Simulation summary

crystal & space group & case & theory & remark & result & expt. \\
\hline
Ga$_2$PdPt$_3$Lu$_2$ & P3m1 & - & MACE-MPA-0 (machine-learned potential) & - & elastic constant C44 40.46 GPa; Poisson's ratio (Hill average) 0.354; longitudinal speed of sound in a polycrystal 3.632 km/s; transverse speed of sound in a polycrystal 1.726 km/s; elastic Debye temperature 219.0 K & - \\
C$_4$H$_{10}$N$_4$O$_2$ & P2$_1$/c & +3.6% shear deformation between [010] and [001] & HSE06+D3 & - & theoretical band gap 5.8 eV & - \\
TlSe-type In$_{0.5}$Ga$_{0.5}$Te & I4/mcm & uniaxial strain ε = +3% along [100] & evGW0@r²SCAN & doubtful & theoretical band gap 0.5 eV & - \\
Ga$_4$BN$_4$As & R3m & P = 4 GPa & MS1 & - & density of states within about 0.2 eV of the Fermi level 0.121 states/eV per atom & - \\
body-centered cubic Mo & - & ε = +2.4% along [001], all other strain components zero & WC & - & theoretical band gap 0.0 eV & unstrained Mo (Im-3m): band gap = 0 eV (a metal, no gap) \\
WCdN$_2$ & P6$_3$/mmc & - & MACE-MPA-0 (machine-learned potential) & doubtful: it relaxed to a cell whose proportions differ from the given one's by over 8% & volume 12 Å³/atom & - \\
In$_3$PAs$_2$ & Imm2 & - & HSE06 hybrid DFT & - & theoretical smallest direct gap 0.688 eV & In3PAs2 (alloy, F-43m): band gap = 0.7 eV (0 K, transmission edge and photoluminescence) \\
ordered Zr$_{0.5}$Ti$_{0.5}$Se$_2$ & P2/m & - & r²SCAN+D3(BJ) & - & formation energy -1.4 eV/atom & - \\
B$_2$PAs & I$\bar{4}$2d & uniaxial strain ε = -0.8% along [001] & DD-RSH-CAM & - & theoretical band gap 1.7 eV & - \\
CuNiLa$_2$Ge$_2$ & P$\bar{6}$m2 & under biaxial strain of -1% in the (0001) plane & DFT (PBEsol) & - & density of states within about 0.2 eV of the Fermi level 0.529 states/eV per atom; energy relative to the unstrained cell 2.113 meV/atom; mean in-plane stress, positive in tension -1.821 GPa & - \\
NiTe2 & P63/mmc & - & PBEsol+DMFT & - & largest lasting moment of a d shell in the paramagnet 0.067 μB; largest instantaneous moment of a d shell 0.991 μB; mass enhancement of the quasiparticles 1.182 & - \\
CoSnTe & P21/c & on the lattice of RhSnTe & HSE06 hybrid DFT & - & onset of strong absorption (10 per μm) 0.825 eV; reflectance at 589 nm 53.36 %; refractive index at 589 nm 4.437; extinction coefficient at 589 nm 2.914; refractive index at 193 nm 0.985; extinction coefficient at 193 nm 2.120 & - \\
InSbSSe$_2$ & P3m1 & uniaxial strain ε = -0.5% along [11$\bar{2}$0] & r²SCAN+D3(BJ) & - & onset of strong absorption (10 per μm) 1.762 eV; reflectance at 589 nm 47.96 %; refractive index at 589 nm 4.637; extinction coefficient at 589 nm 1.966; refractive index at 193 nm 1.063; extinction coefficient at 193 nm 1.643 & - \\
ordered Cd$_{0.5}$Zn$_{0.5}$Se$_{0.25}$Te$_{0.75}$ & P$\bar{4}$m2 & - & DFT (PBEsol) & without LO-TO splitting & highest zone-center phonon 193 cm-1 & - \\
CoPtIr2Ge2Si6 & Pm & - & r²SCAN+SOC & - & density of states within about 0.4 eV of the Fermi level 0.269 states/eV per atom & - \\
Ga4Al2PSb5 & P3m1 & +0.75% uniaxial strain along [1-100] & r2SCAN meta-GGA & - & energy relative to the unstrained cell 0.449 meV/atom; uniaxial stress, positive in tension 0.726 GPa & - \\